Simulation summary

Crystal  Symmetry  Case  Functional  Magnetic moment per atom [μ_B/atom]  lab value
trigonal RuCoPbO6  P312, no. 149  at 6 GPa  r²SCAN  0.3  -
orthorhombic CaCoAgGe2  F222, no. 22  -  LDA  0.1  -
HfVSe2Te2  P2/m  on the lattice of HfZrSe2Te2  r²SCAN+D3(BJ)  0.2  -
L10 CoPt  -  uniaxial strain ε = +2.4% along [110]  r²SCAN+SOC  1.2  unstrained CoPt (P4/mmm): net moment 1.2 μB/atom
cubic Co7In  Fm-3m, no. 225  -  r²SCAN  1.5  -
Ni5Ge  C2/m  -  BEEF-vdW  0.2  -
rhombohedral CoAgCu3  R3m, no. 160  -  LDA  0.3  -
cubic PdV  Pm-3m, no. 221  -  optB88-vdW+SOC  1.1  -